With CHGNet 0.3.0 (machine-learned potential), we obtain for monoclinic yttrium tantalate (P2₁) (under biaxial strain of +1% in the (010) plane) a V/N of 12.5 Å³/atom. As measured, unstrained YTaO4 (P2/c) has a volume of 12.22 Å³/atom (diffraction).

With GFN1-xTB (tight binding), we obtain for tetragonal Pb₃SnSeTe₃ (P4/mmm) (+0.5% [110] uniaxial strain) a V/N of 28.0 Å³/atom.

With PET-MAD-S 1.6 (machine-learned potential), we obtain for gamma-TiCu (P4/nmm) (at 6 GPa) a V/N of 13.5 Å³/atom. In the lab, TiCu (P4/nmm) at ambient pressure shows a volume of 14.22 Å³/atom (diffraction).

With GGA-PBE, we obtain for matlockite-type praseodymium oxychloride a V/N of 18.9 Å³/atom. When it is measured, the volume is 18.63 Å³/atom (diffraction).

With PBE+U, we obtain for monoclinic TbFe₃B₄O₁₂ (C2) a V/N of 10.3 Å³/atom.

Calculations on trigonal ReVS₄ (P3̄m1) with PBE+D3(BJ) yield a V/N of 16.4 Å³/atom.

Calculations on monoclinic TaSbO₅ (Pm) with GGA-PBE yield a V/N of 14.1 Å³/atom.

Calculations on trigonal WMoS₄ (P3̄m1) with PBE+D3(BJ) yield a V/N of 17.3 Å³/atom.

With WC, we obtain for tetragonal CsCdSb (P4/nmm) a V/N of 35.4 Å³/atom.

Calculations on monoclinic Si₆C₅Ge (Cm) with PET-OMAD-S (machine-learned potential) yield a V/N of 11.7 Å³/atom.

Calculations on cubic WGe (P2₁3) with MACE-MPA-0 (machine-learned potential) yield a V/N of 15.6 Å³/atom.

Calculations on monoclinic BaHfGe₂Cl (Cc) (+1.2% [100] uniaxial strain) with r²SCAN yield a V/N of 26.7 Å³/atom.

With LDA, we obtain for GaInBi2 (P3m1) a V/N of 33.4 Å³/atom.

With LAK, we obtain for TaMo (Cmmm) a V/N of 17.5 Å³/atom.

Calculations on monoclinic SrBiO₃ (P2₁/c) (under biaxial strain of +1.5% in the (001) plane) with r²SCAN yield a V/N of 15.9 Å³/atom. Experiment gives unstrained SrBiO3 (P21/c) a volume of 15.38 Å³/atom (diffraction).

Calculations on cubic In₂NiSn (Fm3̄m) with GGA-PBEsol yield a V/N of 20.6 Å³/atom.

With LDA, we obtain for InAlO3 (Pm-3m) (at 6 GPa) a V/N of 9.4 Å³/atom.

Calculations on rhombohedral ZrWN₂ (R3̄m) with SevenNet-l3i5 (machine-learned potential) (remark: doubtful: it relaxed to a cell whose proportions differ from the given one's by over 8%) yield a V/N of 11.3 Å³/atom.

Calculations on rhombohedral TaNb₆N₇ (R3̄m) with PET-MAD-S 1.6 (machine-learned potential) yield a V/N of 10.8 Å³/atom.

With LDA, we obtain for ZrO2 (Pca21) a V/N of 10.9 Å³/atom. When ZrO2 (Pca21) is measured, the volume is 11.28 Å³/atom (diffraction).

Calculations on monoclinic Co₂AlBi (P2₁) (+1% [010] uniaxial strain) with GGA-PBE yield a V/N of 15.2 Å³/atom.

With PET-MAD-S 1.6 (machine-learned potential), we obtain for monoclinic MgZnO₂ (Cm) (under biaxial strain of +2% in the (100) plane) a V/N of 12.0 Å³/atom.

With PET-MAD-S 1.6+D3(BJ) (machine-learned potential), we obtain for TaIrS4 (Pmn21) a V/N of 19.4 Å³/atom.

Calculations on cubic Cs₂InScBr₆ (Fm3̄m) with GGA-PBEsol yield a V/N of 37.0 Å³/atom.

Calculations on tetragonal Mn₂AuZn (P4/mmm) (-2.25% [001] uniaxial strain) with GGA-PBE yield a V/N of 15.1 Å³/atom.

With GFN1-xTB (tight binding), we obtain for trigonal Sn₂Ge₃Si₃ (P3m1) (at 4 gigapascals) a V/N of 23.8 Å³/atom.

With GGA-PBEsol, we obtain for monoclinic Pt₃CoSi₄ (P2₁/m) a V/N of 14.0 Å³/atom.

With MACE-MPA-0 (machine-learned potential), we obtain for tetragonal Ce₂CuS₄ (I4/mmm) a V/N of 20.8 Å³/atom.

Calculations on α-tin with r²SCAN+rVV10 yield a V/N of 34.9 Å³/atom. In experiments on Sn (Fd-3m), the volume is 34.19 Å³/atom (diffraction).

With MACE-MPA-0+D3(BJ) (machine-learned potential), we obtain for Y2Te2S (R-3m) a V/N of 29.4 Å³/atom.

With GGA-PBEsol, we obtain for tetragonal SiSn (I4̄m2) (at 4 gigapascals) a V/N of 20.0 Å³/atom.

Calculations on tetragonal gadolinium cuprate (I4/mmm) (under biaxial strain of -3% in the (001) plane) with MACE-MPA-0 (machine-learned potential) yield a V/N of 12.5 Å³/atom. In the lab, unstrained Gd2CuO4 (I4/mmm) shows a volume of 12.75 Å³/atom (diffraction).